{"compound": "MgTe", "space_group": "R3m", "method": "r2SCAN", "volume per atom [Å3/atom]": 33.7, "experiment": "MgTe (P63mc): volume 32.42 Å³/atom (diffraction)"}
{"compound": "ordered MgSe1.5S0.5", "space_group": "Pm", "method": "r²SCAN+D4", "remark": "doubtful: it includes the strain energy of another functional's geometry", "formation energy per atom [eV/atom]": -0.93}
{"compound": "Ni3Ti2", "space_group": "C2/m", "method": "r2SCAN", "remark": "without LO-TO splitting", "ω_max(Γ) [1/cm]": 305}
{"compound": "TlPbGaF6", "space_group": "P3", "method": "PET-MAD-S 1.6 (machine-learned potential)", "bulk modulus [GPa]": 17}
{"compound": "Zn2MgTe3", "space_group": "P3m1", "system": "on the lattice of MgCd2Te3", "method": "r2SCAN", "calculated minimum direct energy gap [eV]": 1.323}
{"compound": "TaP", "space_group": "I4_1md", "method": "revTPSS", "volume per atom [Å3/atom]": 15.5}
{"compound": "ZnAlPSe", "space_group": "R3m", "method": "B1WC", "calculated E_gap [eV]": 2.93}
{"compound": "BaSbO3", "space_group": "R-3", "system": "-1.5% biaxial strain in the (11-20) plane", "method": "SevenNet-0 (machine-learned potential)", "wavenumber of the lowest-lying optical phonon at the Brillouin zone centre (negative if imaginary) [1/cm]": 35.70}
{"compound": "α-quartz GeO2", "system": "+1.6% uniaxial strain along [1-100]", "method": "HSE06", "calculated E_gap [eV]": 5.46, "experiment": "unstrained GeO2 (hexagonal, quartz type, P3121): band gap 6.6 eV"}
{"compound": "LiScS2", "space_group": "R3m", "method": "r2SCAN", "formation energy per atom [eV/atom]": -1.99}
{"compound": "CaZnBi", "space_group": "I4/mmm", "method": "r2SCAN", "density of states N(E) averaged over approximately EF ± 0.2 eV [states/eV per atom]": 0.258}
{"compound": "SrSbO3", "space_group": "R-3", "method": "SevenNet-l3i5 (machine-learned potential)", "remark": "doubtful: the cell is unstable against strain in DFT", "bulk modulus [GPa]": 119}